DFT results

We ran r²SCAN on Al2Ni (I4/mcm, No. 140) and found that its real part ε1 of the complex permittivity for 633 nm light is -10 and its imaginary part of the dielectric function at 633 nm is 13. When PbPtP2O8 (C2/m, No. 12) is calculated with r²SCAN, the energy separation between the two highest valence bands is 0.57 eV. We ran r²SCAN on Be5Hf (P6/mmm, No. 191) and found that its average QTAIM charge of Hf is 1.36 e and its average QTAIM charge of Be is -0.27 e. When ScZnRbBr6 (P312, No. 149) is calculated with r²SCAN+rVV10, the electron DOS effective mass is 2.3 m_e, the effective density of states in the conduction band at 300 K is 8.8e+19 cm^-3, the splitting between the lowest and second-lowest conduction bands is 0.37 eV, the effective mass of holes is 3.7 m_e, the DOS effective mass m*_DOS (holes) is 8.1 m_e and the effective density of states in the valence band at 300 K is 5.8e+20 cm^-3. We ran r²SCAN on beta-GaAgO2 and found that its silver 4d occupation number per atom is 9.9, its VBM-referenced center of mass of the occupied Ag 4d partial DOS is -1.54 eV, its gallium 4s occupation number per atom is 0.5, its VBM-referenced center of mass of the occupied Ga 4s partial DOS is -6.30 eV, its gallium 4p occupation number per atom is 0.8 and its VBM-referenced center of mass of the occupied Ga 4p partial DOS is -4.05 eV. We ran r²SCAN on Mn4NbHf3 (Pmmm, No. 47) and found that its hafnium 5d occupation number per atom is 3.2, its occupied Hf 5d band center relative to the Fermi level is -2.12 eV, its niobium 4d occupation number per atom is 4.4, its occupied Nb 4d band center relative to the Fermi level is -2.30 eV, its manganese 3d occupation number per atom is 5.8 and its occupied Mn 3d band center relative to the Fermi level is -2.10 eV. We ran r²SCAN on TaLiO3 (P4/mbm, No. 127) and found that its atomic volume is 11 Å^3/atom. As measured, TaLiO3 (R3c) has a volume of 10.56 Å³/atom (diffraction). When C8H18Si2 (P21/c, No. 14) is calculated with r²SCAN+rVV10, the atomic volume is 10 Å^3/atom. We ran r²SCAN on VRh2Cu (P4/mmm) and found that its net magnetization is 0.0 μB per atom. When Al2Pd5Pu (I4/mmm, No. 139) is calculated with r²SCAN, the resistivity–mean free path product along the worst axis is 43.3 ×10⁻¹⁶ Ω m². We ran r²SCAN shifted to the HSE06 gap on La2Ti3O9 (C2/m) and found that its direct absorption onset at α = 1 μm⁻¹ is 3.75 eV, its theoretical absorption onset relative to the band gap is 0.19 eV, its direct absorption onset at α = 10 μm⁻¹ is 4.43 eV, its α at 589 nm (direct transitions only) is 0.00 per μm and its ideal solar cell efficiency for a 0.5 μm thick absorber with direct absorption only is 0.4 %. We ran r²SCAN on Ca4Mg3Zn (P4/mmm) and found that its mean Ca Bader volume is 17.6 Å³, its mean Mg Bader volume is 42.2 Å³ and its mean Zn Bader volume is 38.4 Å³. When PbPuBr6 (C2/m) is calculated with HSE06, the theoretical VBM–CBM gap is 1.4 eV. When Ti2FeAl (P4/mmm) is calculated with r²SCAN, the imaginary dielectric function ε2 (interband only) at 0.5 eV is 41, the imaginary dielectric function ε2 (interband only) at 0.75 eV is 38, the imaginary dielectric function ε2 (interband only) at 1 eV is 34, the imaginary dielectric function ε2 (interband only) at 1.25 eV is 27, the imaginary dielectric function ε2 (interband only) at 1.5 eV is 23 and the imaginary dielectric function ε2 (interband only) at 2 eV is 23. We ran r²SCAN on Ir4TaSr2Ge3 (P-4m2, No. 115) and found that its incompressibility is 130 GPa. We ran r²SCAN on GaZn2Pt5 (Pbam, No. 55) and found that its real part ε1 of the complex permittivity for 633 nm light is -14 and its imaginary part of the dielectric function at 633 nm is 29. When Mn2CaRbCl8 (P-3, No. 147) is calculated with r²SCAN+U+rVV10, the net magnetization is 0.8 μB per atom. We ran r²SCAN+rVV10 on C12H16N3O2 (C2/c) and found that its Vzz at the O nucleus is 22.5 ×10²¹ V/m², its quadrupole asymmetry parameter for oxygen is 0.78, its modulus of the oxygen nuclear quadrupole coupling e²Qq/h is 13.9 MHz and its frequency of the uppermost O NQR line is 3.82 MHz. When Rb2OSeCl4 (Cmcm, No. 63) is calculated with r²SCAN+rVV10, the rubidium 4p occupation number per atom is 6.0, the VBM-referenced center of mass of the occupied Rb 4p partial DOS is -8.61 eV, the oxygen 2p occupation number per atom is 4.7, the VBM-referenced center of mass of the occupied O 2p partial DOS is -2.59 eV, the selenium 4p occupation number per atom is 2.3 and the VBM-referenced center of mass of the occupied Se 4p partial DOS is -4.59 eV. We ran r²SCAN with spin–orbit coupling on BaCe(PO4)2 (C2) and found that its valence-band spin splitting is 1 meV and its spin splitting of the conduction band is 75 meV. When Fr2NaCmF6 (Fm-3m, No. 225) is calculated with r²SCAN, the abs(ms) on Cm (SOC) is 6.18 Bohr magnetons and the net spin magnetisation including spin-orbit coupling is 6.83 μB per formula unit. We ran r²SCAN on LuYSi2O7 (C2) and found that its energy above the convex hull is 0.0 meV per atom, its atomization energy per atom is 6.92 eV atom⁻¹ and its mass per unit volume is 5.11 g cm⁻³. When C13H13BrN2O2 (P21, No. 4) is calculated with r²SCAN+rVV10 shifted to the HSE06 gap, the direct absorption onset at α = 1 μm⁻¹ is 4.81 eV, the theoretical absorption onset relative to the band gap is 0.13 eV, the direct absorption onset at α = 10 μm⁻¹ is 5.10 eV, the α at 589 nm (direct transitions only) is 0.00 per μm and the ideal solar cell efficiency for a 0.5 μm thick absorber with direct absorption only is 0.0 %. When Al2Mg2BaN4 (Cm, No. 8) is calculated with r²SCAN, the 11 component of the elastic stiffness tensor in Voigt notation is 235 GPa, the 12 component of the elastic stiffness tensor in Voigt notation is 87.2 GPa, the 13 component of the elastic stiffness tensor in Voigt notation is 73.7 GPa, the 22 component of the elastic stiffness tensor in Voigt notation is 272 GPa, the 23 component of the elastic stiffness tensor in Voigt notation is 89.1 GPa and the 33 component of the elastic stiffness tensor in Voigt notation is 228 GPa.